First-principles data

| Compound | Symmetry | Case | measured | Functional | Remark | Result |
|---|---|---|---|---|---|---|
| WHgN₂ | P6₃/mmc | - | - | DFT (PBEsol) | - | electronic density of states near the Fermi level (within about 0.2 eV) 0.313 states/eV per atom |
| BiGaO₄ | Cmmm | - | - | HISS | - | computed direct band gap 2.405 eV |
| CuBa₂O₂Br | R3̄m | - | - | DFT (LDA) | doubtful: it includes the strain energy of another functional's geometry | formation energy from the elements -2.24 eV per atom |
| Ga₃AsSb₂ | P3m1 | at 6 GPa | - | HISS+SOC | doubtful | computed direct band gap 0.357 eV |
| Sn₂ZnMgAs₄ | I4̄ | - | - | PBEsol+D3(BJ) | - | atomic volume 26.0 Å3/atom |
| ZnCdMnO₃ | P3̄m1 | on the lattice of MgCdZnO3 | - | vdW-DF2 | - | electronic density of states near the Fermi level (within about 0.4 eV) 0.271 states/eV per atom; near-EF spin polarization 88.95 %; highest spin moment of any atom 4.376 μ_B |
| Bi₄Au₃CuAg₄ | I4̄2m | on the lattice of Ag4CuAu3Sb4 | - | HISS | - | computed band gap 0.00 eV |
| Zn₃CdMgS₅ | R3m | - | - | DFT (r2SCAN) | - | min. optical phonon freq. at Γ (imag. as negative) 34.80 cm^-1 |
| MgCdGe2As4 | I-4 | +2% uniaxial strain along [100], other dimensions held | - | mBJ | - | computed direct band gap 0.971 eV |
| SrBa2PbTeSe3 | Pm | - | - | optB88-vdW | - | S-wave velocity of the polycrystalline material 2.047 km/s; Debye temperature (elastic) 205.7 K |
| In₂Al₅As₄Bi₃ | R3m | - | - | DFT (PBEsol) | - | computed band gap 0.00 eV |
| PdOsLa₂ | Amm2 | - | - | PET-OMat-S (machine-learned potential) | doubtful: it relaxed to a cell whose proportions differ from the given one's by over 8% | incompressibility 75 GPa |
| RuTi₂ | P4/mmm | - | - | PET-OMAD-S (machine-learned potential) | - | formation energy from the elements -0.49 eV per atom |
| AlGa₃P₂Sb₂ | P3m1 | +2% uniaxial strain along [11-20] | - | SCAN | - | electronic density of states near the Fermi level (within about 0.2 eV) 0.031 states/eV per atom |
| Ni₆SiAs | P4/mmm | - | - | DFT (PBEsol) | without LO-TO splitting | ω_max(Γ) 329 cm^-1 |
| IrRuSc₂ | P4/mmm | - | - | DFT (PBEsol) | - | incompressibility 172 GPa |
| ordered Ba₀.₇₅Sr₀.₂₅C₂ | C2 | +1.8% shear strain between [100] and [010] | - | hybrid DFT (HSE06) | - | min. optical phonon freq. at Γ (imag. as negative) 45.17 cm^-1 |
| Ca3MgSe4 | P-43m | - | - | hybrid DFT (HSE06) | - | computed band gap 3.71 eV |
| ZnLaSi | P6₃/mmc | - | - | hybrid DFT (HSE06) | - | elastic stiffness constant C33 123.3 GPa; elastic stiffness constant C44 63.85 GPa; VRH Poisson's ratio 0.186; polycrystalline longitudinal sound velocity 5.362 km/s; S-wave velocity of the polycrystalline material 3.329 km/s; Debye temperature (elastic) 386.6 K |
| Cs4Cu3AgPo4 | I-42m | - | - | DFT (PBEsol) | - | atomic volume 33.9 Å3/atom |
| InAg₈ | I4/mmm | - | - | PET-OMat-S (machine-learned potential) | - | formation energy from the elements -0.04 eV per atom |
| brookite TiO₂ | Pbca | - | TiO2 (rutile, P42/mnm): highest zone-centre phonon 24.78 THz (B2g mode, Raman scattering) | rigid-ion Morse (force field) | without LO-TO splitting | ω_max(Γ) 863 cm^-1 |
| zinc blende MgSe | - | at 1.5 GPa | MgSe (Fm-3m): bulk modulus 62.8 GPa (powder, energy-dispersive X-ray diffraction under pressure) | PET-OMAD-S (machine-learned potential) | - | incompressibility 53 GPa |
| Al₆As₅N | P31m | - | - | DFT (LDA) | - | harmonic average of the effective mass of holes over crystal directions 0.306 m₀; mixing energy relative to AlN and AlAs in the P63mc structure 93.10 meV atom⁻¹ |